Compound; Space group; System; measured; Theory; Result
α-Sn; Fd-3m; at 3 GPa; "Sn (alpha, Fd-3m) at ambient pressure: a = 6.489 Å; Sn (grey tin, Fd-3m) at ambient pressure: density = 5.75 g/cm³ (293 K)"; DFT (PBE); "cell length a 6.498 Å; crystal density 5.749 g/cc; ⟨d_NN⟩ 2.814 Å"
Hf3ZrO8; P-42m; -; -; DFT (PBE); "cell length a 5.087 Å; cell length c 5.241 Å; crystal density 9.238 g/cc; ⟨d_NN⟩ 2.063 Å; shortest bond length from O to its first coordination sphere 2.056 Å; maximum distance from O to its first-shell neighbors 2.084 Å"
InGaAs2; Amm2; -; -; DFT (PBE); "cell length a 4.213 Å; cell parameter along the b axis 16.88 Å; cell length c 11.95 Å; crystal density 5.228 g/cc; ⟨d_NN⟩ 2.543 Å; shortest Ga–X distance (X any atom) 2.469 Å"
ZnIn2SiO6; R-3; biaxial ε_∥ = +3%, (0001) plane; -; DFT (PBE); "cell length a 5.495 Å; cell length c 13.00 Å; crystal density 6.142 g/cc; ⟨d_NN⟩ 1.942 Å; shortest bond length from In to its first coordination sphere 2.152 Å; maximum distance from In to its first-shell neighbors 2.152 Å"
BiSbSeTe2; C2/m; +0.8% biaxial strain in the (100) plane; -; r2SCAN+D3(BJ); "cell length a 20.38 Å; cell parameter along the b axis 4.282 Å; cell length c 7.429 Å; crystal density 6.864 g/cc; ⟨d_NN⟩ 3.003 Å; shortest bond length from Sb to its first coordination sphere 2.959 Å"
Sc2Pt3Si2; Pbam; -; a = 6.349, b = 8.68, c = 4.032 Å (298 K, diffraction, on the paper's own axes); DFT (PBE); "cell length a 6.415 Å; cell parameter along the b axis 8.741 Å; cell length c 4.068 Å; crystal density 10.65 g/cc; ⟨d_NN⟩ 2.540 Å; shortest bond length from Pt to its first coordination sphere 2.414 Å"
Pt2Sb; P4/nmm; -; -; DFT (PBE); "cell length a 3.997 Å; cell length c 7.000 Å; crystal density 15.20 g/cc; ⟨d_NN⟩ 2.759 Å"
Mn3FeSi4; R3; +2% [0001] uniaxial strain; -; DFT (PBE); "cell length a 6.342 Å; cell length c 7.922 Å; crystal density 6.013 g/cc; ⟨d_NN⟩ 2.283 Å; shortest bond length from Fe to its first coordination sphere 2.295 Å; maximum distance from Fe to its first-shell neighbors 2.772 Å"
Co3NiSi8; I4/mmm; -; -; DFT (PBE); "cell length a 5.387 Å; cell length c 10.73 Å; crystal density 4.907 g/cc; ⟨d_NN⟩ 2.325 Å; shortest bond length from Co to its first coordination sphere 2.323 Å; maximum distance from Co to its first-shell neighbors 2.323 Å"
NbW2C3; P3m1; P3m1-type order, 17% pairs of dissimilar atoms; -; r2SCAN meta-GGA; "cell length a 3.203 Å; cell length c 17.68 Å; crystal density 10.50 g/cc; ⟨d_NN⟩ 2.011 Å"
In6Sn; C2/m; +0.75% biaxial strain in the (001) plane; -; DFT (PBEsol); "cell length a 22.65 Å; cell parameter along the b axis 4.999 Å; cell length c 3.230 Å; crystal density 7.366 g/cc; ⟨d_NN⟩ 3.214 Å; shortest bond length from Sn to its first coordination sphere 3.230 Å"
In5Ga3; Pmmm; -; -; DFT (PBEsol); "cell length a 3.286 Å; cell parameter along the b axis 4.187 Å; cell length c 13.20 Å; crystal density 7.164 g/cc; ⟨d_NN⟩ 3.113 Å"
Ge2Ga2Te5; P-3m1; -1.2% biaxial strain in the (0001) plane; -; r2SCAN+rVV10; "cell length a 4.041 Å; cell length c 16.83 Å; crystal density 6.436 g/cc; ⟨d_NN⟩ 2.799 Å; shortest bond length from Te to its first coordination sphere 2.699 Å; maximum distance from Te to its first-shell neighbors 3.045 Å"
Zn3Al2Ge3N8; Pm; -0.8% [100] uniaxial strain; -; DFT (PBEsol); "cell length a 5.525 Å; cell parameter along the b axis 3.177 Å; cell length c 10.43 Å; crystal density 5.260 g/cc; ⟨d_NN⟩ 1.852 Å; shortest bond length from Ge to its first coordination sphere 1.766 Å"
InGa2AlO6; R3; -; -; DFT (PBEsol); "cell length a 5.065 Å; cell length c 13.58 Å; crystal density 6.230 g/cc; ⟨d_NN⟩ 1.931 Å"
NbW2MoSe8; P3m1; biaxial ε_∥ = -1.2%, (0001) plane; -; PBE+D3(BJ); "cell length a 3.275 Å; cell length c 25.50 Å; crystal density 8.333 g/cc; ⟨d_NN⟩ 2.541 Å; shortest bond length from Mo to its first coordination sphere 2.526 Å; maximum distance from Mo to its first-shell neighbors 2.527 Å"